First-principles data

[DFT-PBEsol] TaNbSb₂ (Cc, monoclinic): configurational energy (Pc ordering taken as zero) = 0.166 meV/atom
[DFT-PBE] Hf₄CP₄ (I4/mmm, tetragonal): volume = 23.7 Å³/atom
[GFN1-xTB (tight binding)] wurtzite InAs (P63mc), at 0.5 GPa: volume = 27.9 Å³/atom [lab value: InAs (F-43m) at ambient pressure: volume 27.79 Å³/atom (diffraction)]
[DFT-PBE] MgZn3O4 (Cm), Cm order with 46% unlike pairs: volume = 12.3 Å³/atom
[DFT-PBE] HfZr₂Se₆ (Immm, orthorhombic) (remark: doubtful): average DOS within approximately ±0.2 eV of the Fermi level = 0.367 states/eV per atom
[DFT-PBEsol] Au (I4/mmm): ρ_calc = 18.83 g/cm^3, avg. NN distance r_NN = 2.839 Å, lattice parameter a = 3.430 Å, lattice parameter c = 2.952 Å, mean Au-site bond distance (CN = 14) = 3.024 Å [lab value: Au (Fm-3m): density 19.3 g/cm³ (pure)]
[DFT-PBE] PbSi (I4̄m2, tetragonal): formation energy = 0.56 eV/atom
[DFT-r2SCAN] hcp platinum (P6₃/mmc, hexagonal): average DOS within approximately ±0.2 eV of the Fermi level = 1.731 states/eV per atom, mean Fermi velocity ⟨v_F⟩ = 4.044 10⁵ m/s
[PBE+D3] Li₂GaAlO₄ (C2/m, monoclinic), +1% biaxial strain in the (001) plane: effective mass of electrons = 0.46 m₀
[DFT-PBE] spinel trisilicon tetranitride: volume = 8.4 Å³/atom [lab value: Si3N4 (P63/m): volume 10.39 Å³/atom (200 K, diffraction)]
[DFT-PBE] metallic silver (Fm3̄m, cubic): B_0 = 91 GPa [lab value: bulk modulus 101.2 GPa (single crystal, from literature single-crystal elastic constants)]
[DFT-PBEsol] CuAuBr₂ (R3̄m, rhombohedral): volume = 20.2 Å³/atom
[DFT-PBEsol] CuZnAs (F4̄3m, cubic), +2% biaxial strain in the (001) plane, other dimensions held: avg. NN distance r_NN = 2.551 Å, shortest As–X distance (X in the first shell) = 2.551 Å, distance from As to its farthest first-shell neighbor = 2.551 Å
[RPBE] AlBN₂ (Cm, monoclinic): calculated bandgap energy = 2.34 eV
[PBE+D3(BJ)] AsGaSe2Te (R3m): volume = 23.3 Å³/atom
[DFT-PBEsol] AgMnO2 (Cmcm): magnetic moment per atom = 0.99 μB/atom